At the HSE06+D3 level, Hf2Sn3S2Se8 [P3m1] shows a cell volume per atom of 25.6 A^3/atom.

When TiS (R-3m) is measured, the volume is 14.86 Å³/atom (diffraction). At the r2SCAN meta-GGA level, TiS [P-6m2] shows a cell volume per atom of 14.9 A^3/atom.

At the GGA-PBEsol level, CaTiGeO5 [C2/c] shows a cell volume per atom of 12.0 A^3/atom.

According to r2SCAN meta-GGA, ordered In0.6Al0.4P [R3m] has a cell volume per atom of 23.5 A^3/atom.

According to GGA-PBEsol, AgCu2BiF8 [I-4] (-3.6% uniaxial strain along [110]) has a cell volume per atom of 13.3 A^3/atom.

According to GGA-PBEsol, NiPt2Cu5 [Pmmm] has a cell volume per atom of 12.3 A^3/atom.

At the DFT-LDA level, Ti4W5 [I4/mmm] shows a cell volume per atom of 15.4 A^3/atom.

At the r2SCAN meta-GGA level, RuCu8 [I4/mmm] shows a cell volume per atom of 11.8 A^3/atom.

According to GGA-PBEsol, Nb2C [P-3m1] has a cell volume per atom of 13.8 A^3/atom.

According to MS-B86bl, MnAu2 [I4/mmm] has a cell volume per atom of 16.4 A^3/atom.

At the GFN1-xTB (tight binding) level, HfCo2NiSi5 [P3m1] (+1.6% uniaxial strain along [0001]) shows a cell volume per atom of 15.5 A^3/atom.

At the r2SCAN meta-GGA level, V2WN3 [P3] ((0001) in-plane biaxial strain of +2%) shows a cell volume per atom of 10.1 A^3/atom.

At the HSE06 hybrid DFT level, MgZrTe2 [P63/mmc] (at a pressure of 1 GPa) shows a cell volume per atom of 24.6 A^3/atom.

At the GGA-PBEsol level, Hf2ZrTiO8 [P-42m] ((001) in-plane biaxial strain of +0.5%) shows a cell volume per atom of 10.7 A^3/atom.

According to r2SCAN meta-GGA, Y2Ni3MnGe4 [P-4m2] has a cell volume per atom of 16.3 A^3/atom.

According to GGA-PBEsol, In2GeS [Cm] has a cell volume per atom of 27.9 A^3/atom.